Computed values

| compound | space group | case | functional | remark | static dielectric constant κ | experiment |
|---|---|---|---|---|---|---|
| BaMgC2O6 | R-3m | +0.75% biaxial strain in the (10-10) plane | PBE | - | 10.5 | - |
| cubic BaZrO₃ | - | starting from the Amm2 structure | PBEsol | - | 74.6 | static permittivity = 43 (perovskite, 298 K) |
| GaAs | - | lattice parameters set to GaP values | PBEsol | - | 13.2 | unstrained GaAs (cubic, F-43m): static permittivity = 13.1 |
| K₂PdBr₄ | P4/mmm, #123 | - | PBEsol | doubtful | 5.7 | - |
| Na2Cd3S4 | P-43m | - | PBEsol | - | 9.0 | - |
| GaAl2N3 | Immm | +1.6% uniaxial strain along [100], other dimensions held | PBEsol | - | 27.7 | - |
| zinc blende AlN | - | - | PBE | - | 8.5 | AlN (F-43m): static permittivity = 8.07 (film, from the ellipsometric dielectric function) |
| BaPbTi₂O₆ | I4mm, #107 | under biaxial strain of -1% in the (110) plane | PBE | - | 42.7 | - |
| cubic HfO2 | Fm-3m | at 12 GPa | PBEsol | - | 28.6 | HfO2 (Fm-3m) at ambient pressure: static permittivity = 22 (single crystal, 298 K, stabilized with 15% yttria) |
| CsRbO | F4̄3m, #216 | under biaxial strain of -0.5% in the (001) plane | PBEsol | - | 12.6 | - |
| anatase-type ZrO₂ | I4₁/amd, #141 | under biaxial strain of -1.5% in the (001) plane | PBEsol | - | 14.3 | ZrO2 (phase not stated): static permittivity = 25 (gate dielectric) |
| Ba2PCl | R-3m | +3% biaxial strain in the (10-10) plane, other dimensions held | PBEsol | doubtful | 20.1 | - |
| half-Heusler TiCoSb | F-43m | +2.4% biaxial strain in the (111) plane, other dimensions held | PBE | - | 34.1 | - |
| orthorhombic BaBr2 | Pnma | at 8 GPa | PBEsol | - | 8.1 | - |
| MgSiAs₂ | I4̄2d, #122 | lattice parameters set to MgSiP₂ values | PBEsol | doubtful | 11.7 | - |
| GaP | - | - | r²SCAN | - | 11.4 | static permittivity = 11.1 (zincblende, 298 K) |